Simulation summary

AlB2 (space group P6/mmm) / DFT (PBEsol) / elastic tensor component C<sub>33</sub> 402.0 GPa / elastic tensor component C<sub>44</sub> 47.03 GPa / maximum phonon frequency at Γ (simulation cell) 971.4 cm-1 / Poisson's ratio (Hill) 0.229
2H-silicon, under biaxial strain of -3% in the (10-10) plane / DFT (PBE) / elastic strain energy 24.98 meV per atom / mean biaxial stress (tension positive) -6.670 GPa
InYAl<sub>2</sub>N<sub>4</sub> (space group I-4) / PET-MAD-S 1.6 (machine-learned potential) / bulk modulus B 157 GPa
Sr (strontium) (space group Im-3m) / PW91 / average DOS within approximately ±0.2 eV of the Fermi level 1.128 states/eV per atom / mean Fermi velocity ⟨v<sub>F</sub>⟩ 2.883 10⁵ m/s / intraband plasma frequency ω<sub>p</sub> (isotropic average) 2.578 eV / product of resistivity and electron mean free path, averaged over directions 30.37 10⁻¹⁶ Ω m²
InAsAlP<sub>3</sub> (space group P3m1) / GFN1-xTB (tight binding) / average volume per atom 22.2 Å³/atom
LiAsH<sub>6</sub> (space group R-3) / PET-MAD-S 1.6+D3(BJ) (machine-learned potential) / bulk modulus B 14 GPa
B<sub>2</sub>NAs (space group P-4m2), +1.5% [110] uniaxial strain / DFT (PBEsol) / average volume per atom 9.5 Å³/atom
zinc-blende indium phosphide, under biaxial strain of +1% in the (110) plane / DFT (PBEsol) / theoretical density 4.699 g cm⁻³ / average nearest-neighbour interatomic distance 2.553 angstrom / shortest P–neighbor distance in the first coordination shell 2.553 angstrom / longest P–neighbour distance in the first coordination sphere 2.563 angstrom / lattice strain perpendicular to the (110) planes -0.695 %; vs measured: unstrained InP (F-43m): density 4.791 g/cm³ (300 K)
In<sub>3</sub>P<sub>2</sub>Sb (space group Imm2) / DFT (PBEsol) (remark: without LO-TO splitting) / maximum zone-center phonon frequency (no LO-TO splitting) 315 cm-1; vs measured: In3P2Sb (alloy, F-43m): highest zone-centre phonon 295 cm⁻¹ (film, room-temperature Raman scattering)
TaWMo (space group I4mm) / DFT (PBEsol) / bulk resistivity × MFP, basal plane 8.839 10⁻¹⁶ Ω m² / ρ × λ parallel to the c axis 10.51 10⁻¹⁶ Ω m²
Cd<sub>2</sub>STe (space group P-4m2), under biaxial strain of +0.75% in the (001) plane / PBEsol on HSE06 bands + spin-orbit coupling / μ<sub>n</sub> (directional avg., T = 300 K) 662.8 cm²/(V s) / average electron mobility in the strained plane at room temperature 660.7 cm²/(V s) / electron mobility μ<sub>e</sub> normal to the strain plane at room temperature 666.8 cm²/(V s) / hole mobility μ<sub>h</sub> at room temperature (averaged over directions) 101.7 cm²/(V s) / mean mobility of holes parallel to the strained plane at room temperature 125.6 cm²/(V s) / mobility of holes along the normal to the strained plane at room temperature 53.75 cm²/(V s)
W3Nb2 (space group R-3m) / r2SCAN meta-GGA / lowest ω<sub>opt</sub>(Γ) (< 0 if imaginary) 154.3 cm-1
zinc-blende aluminum phosphide / DFT (PBEsol) / average volume per atom 20.4 Å³/atom
CaGeN<sub>2</sub> (space group R-3m) / DFT (PBEsol) / E<sub>f</sub> -0.26 eV/atom
antifluorite sodium selenide / DFT-LDA / average volume per atom 24.4 Å³/atom; vs measured: volume 26.31 Å³/atom (diffraction)
Ca<sub>2</sub>TeSe (space group P4/mmm) / DFT (PBEsol) / theoretical density 4.201 g cm⁻³ / average nearest-neighbour interatomic distance 3.048 angstrom / average distance from Se to its 6 nearest neighbors 3.049 angstrom / average distance from Te to its 6 nearest neighbors 3.049 angstrom
TiTaNb<sub>2</sub>C<sub>4</sub> (space group I-4m2) / PET-OMAD-S (machine-learned potential) / isotropic shear modulus μ (Hill approximation) 154.7 GPa / Hill Young's modulus E<sub>H</sub> 390.6 GPa / elastic tensor component C<sub>11</sub> 578.5 GPa / elastic tensor component C<sub>12</sub> 124.5 GPa / elastic tensor component C<sub>13</sub> 121.2 GPa / elastic tensor component C<sub>33</sub> 575.1 GPa
Zr2CN (space group P4/mmm) / DFT (PBE) / average DOS within approximately ±0.2 eV of the Fermi level 0.255 states/eV per atom / mean Fermi velocity ⟨v<sub>F</sub>⟩ 7.958 10⁵ m/s
Mg<sub>3</sub>ZnSe<sub>4</sub> (space group Cm) / DFT (PBE) / conduction-band effective mass 0.17 m_0
NbAl (space group P-3m1) / DFT (PBE) / calculated band gap 0.00 eV
PtCuAl<sub>3</sub> (space group P3m1) / SevenNet-0 (machine-learned potential) / E<sub>f</sub> -0.63 eV/atom
RuRh (space group R-3m) / DFT (PBE) / bulk resistivity × MFP, basal plane 3.845 10⁻¹⁶ Ω m² / ρ × λ parallel to the c axis 4.818 10⁻¹⁶ Ω m²
Li<sub>4</sub>HCl<sub>3</sub> (space group Pm-3m) / DFT (PBEsol) / average volume per atom 14.9 Å³/atom
Li3Sb (space group Fm-3m), +1.6% biaxial strain in the (001) plane / DFT-LDA / harmonic average of the effective mass of holes over crystal directions 0.274 m_0 / elastic strain energy 1.247 meV per atom / mean biaxial stress (tension positive) 0.766 GPa